First-principles data

Compound & Symmetry & System & experiment & Functional & Remark & Result \\
\hline
Ca2N & R-3m & (11-20) surface, 8.9 Å film & Ca2N (R-3m): work function 2.6 eV (photoemission) & DFT-LDA & - & WF 2.26 eV \\
Hg$_2$SSe & P3m1 & (11$\bar{2}$0)-oriented surface, 8.5 Å thick & - & DFT (PBEsol) & - & average distance from each atom to its closest neighbor 2.516 Å; z$_{max}$ − z$_{min}$ of the slab's atomic positions 6.998 Å; minimum interatomic distance 2.477 Å \\
CoNiGeSi & P21 & (001) surface, 9.2 Å film & - & DFT-LDA & - & density of states within about 0.2 eV of the Fermi energy 0.474 states/eV per atom \\
Se$_8$S & P1 & - & - & PBEsol+D3 & - & conduction-band effective mass 0.11 m₀ \\
TiVCo$_2$Si$_2$ & Pmn2$_1$ & - & - & DFT (PBEsol) & - & density of states within about 0.4 eV of the Fermi energy 0.801 states/eV per atom \\
Pd$_3$Au$_2$CuSn$_6$ & P$\bar{3}$m1 & substitutional Ga on the Au site, 25% Ga-doped & - & DFT (PBE) & - & density of states within about 0.4 eV of the Fermi energy 0.404 states/eV per atom \\
Sr$_3$HfTi$_2$O$_9$ & P$\bar{3}$m1 & substitutional Ni on the Ti site, 1/4 substitution & - & DFT (r2SCAN) & - & calculated max. energy gap near E$_F$ 1.451 eV; calculated ε(lowest unoccupied) − ε(highest occupied) 1.451 eV \\
Cd$_2$ZnSTe$_2$ & P3m1 & neutral Te-on-Cd antisite defect (next to 3 S and 1 Te), 24-site supercell, all Δμ = 0 relative to the elemental phases & - & DFT (PBE) & doubtful: it includes the strain energy of another functional's geometry & formation energy E$_f$ 2.95 eV \\
Zr$_3$Si$_5$C$_8$ & P$\bar{4}$ & substitutional P on the Si site (site 4 of 4), 1/10 substitution & - & DFT (PBE) & doubtful: it includes the strain energy of another functional's geometry & ΔE$_{sub}$ 1.40 eV \\
WGeSi & I4mm & neutral missing Ge atom, 27-site supercell, all Δμ = 0 relative to the elemental phases & - & PET-OMAD-S (machine-learned potential) & - & formation energy E$_f$ 1.78 eV \\
In$_2$PSb & R$\bar{3}$m & (11$\bar{2}$0)-oriented surface, 5.9 Å thick & - & DFT (PBEsol) & - & WF 4.16 eV \\
InGaP$_2$ & P3m1 & (11$\bar{2}$0)-oriented surface, 4.0 Å thick & bulk Ga0.5In0.5P (alloy, F-43m): band gap 1.85 eV (direct) & DFT (PBE) & - & calculated bandgap energy 1.93 eV \\
Ge$_2$N$_2$O & Cmc2$_1$ & (010)-oriented surface, 5.8 Å thick & - & DFT (PBEsol) & - & calculated bandgap energy 1.62 eV \\
BeCdHgSe$_3$ & P3m1 & substitutional Ga on the Be site, 1/4 substitution & - & AM05 & doubtful: the moment doesn't fit the electron count, so bands are partly filled on this k-mesh & cell spin magnetic moment 0.666 μ_B; maximum spin magnetic moment on a single atom 0.171 μ_B \\
InGaSb$_2$ & Cm & (010)-oriented surface, 5.7 Å thick & - & DFT-LDA & - & density of states within about 0.2 eV of the Fermi energy 0.393 states/eV per atom \\
Ag$_4$Pb$_2$SiGeS$_8$ & C2 & - & - & DFT (PBEsol) & - & density of states within about 0.4 eV of the Fermi energy 0.114 states/eV per atom \\
BaTe3 & P-421m & (100) surface, 7.9 Å film & - & DFT (PBE) & - & calculated bandgap energy 1.08 eV \\
Hf4C3N & R-3m & (11-20) surface, 8.2 Å film & - & DFT (PBE) & - & average distance from each atom to its closest neighbor 2.211 Å; z$_{max}$ − z$_{min}$ of the slab's atomic positions 6.497 Å; minimum interatomic distance 2.167 Å \\
CuSnO$_2$ & P4mm & 2D slab, 3 layers thick & - & PBE+D3(BJ) & doubtful: the k-mesh, or the interpolation on it, may be too coarse & WF 5.18 eV \\
GaAlO$_3$ & R3c & (11$\bar{2}$0)-oriented surface, 9.8 Å thick & - & PBEsol+D3(BJ) & doubtful: it includes the strain energy of another functional's geometry & E$_{surf}$ 2.34 J/m^2 \\
wurtzite boron monophosphide & - & (11$\bar{2}$0)-oriented surface, 14.4 Å thick & - & LAK & - & EA 4.35 eV \\
cubic barium zirconium oxide & Pm$\bar{3}$m & - & a = 4.195 Å (cubic perovskite, powder, undoped, XRD Rietveld refinement), density 6.26 g/cm³ (cubic, theoretical density) & DFT (PBEsol) & - & lattice parameter a 4.183 Å; ρ 6.275 g/cm^3; average distance from each atom to its closest neighbor 2.265 Å; mean separation ⟨d⟩ between zirconium and its 6 closest neighbors 2.091 Å \\
Bi2O2Se & I4/mmm & Ti substituting for Bi, 1 in 10 & - & DFT (PBE) & doubtful & ΔE$_{sub}$ -2.57 eV \\
InGaSSe & R3m & 2D slab, 3 layers thick & - & MS2 & - & calculated smallest valence-to-conduction band gap at the same k-point 1.320 eV \\
NbMoSe2Te2 & P-6m2 & Bi substituting for Te, 1 in 8 & - & SevenNet-l3i5 (machine-learned potential) & doubtful: it includes the strain energy of another functional's geometry & ΔE$_{sub}$ 0.79 eV \\
c-boron nitride & - & (110)-oriented surface, 3.8 Å thick & BN (hexagonal (h-BN), P63/mmc): smallest direct gap 6.45 eV (film, doped, 300 K, photocurrent excitation spectroscopy) & DFT (PBEsol) & - & calculated smallest valence-to-conduction band gap at the same k-point 0.583 eV \\
LiMg6MnO8 & P4/mmm & - & - & DFT (PBEsol) & - & density of states within about 0.4 eV of the Fermi energy 0.045 states/eV per atom; spin polarization around the Fermi energy 41.81 %; maximum spin magnetic moment on a single atom 3.144 μ_B \\
B20 RuGe & - & - & a = 4.847 Å (X-ray diffraction) & DFT (PBEsol) & - & lattice parameter a 4.831 Å \\
fcc lanthanum metal & - & - & band gap 0 eV (fcc, a metal, no gap) & DFT (PBE) & - & calculated bandgap energy 0.00 eV \\
Pd & Fm-3m & - & plasma energy 5.67 eV (from infrared Drude fit, optical) & DFT-LDA & - & orientationally averaged unscreened plasma frequency 7.005 eV; ⟨ρλ⟩ (orientational average) 4.339 10⁻¹⁶ Ω m² \\
brownmillerite Sr$_2$In$_2$O$_5$ & Ima2 & - & a = 15.84, b = 6.049, c = 5.81 Å (diffraction, on the paper's own axes) & DFT (PBE) & - & ρ 5.541 g/cm^3; average distance from each atom to its closest neighbor 2.189 Å; lattice parameter a 15.97 Å; b-axis length 6.146 Å; c 5.921 Å; mean separation ⟨d⟩ between strontium and its 7 closest neighbors 2.673 Å \\
CoNi$_3$Si$_4$ & R3 & substitutional Al on the Si site (next to 1 Co, 6 Ni and 6 Si), 12.5% Al-doped & - & DFT-LDA & doubtful: the average over energy may be far from the value at the Fermi level itself, and can even change the other way & density of states within about 0.4 eV of the Fermi energy 0.339 states/eV per atom \\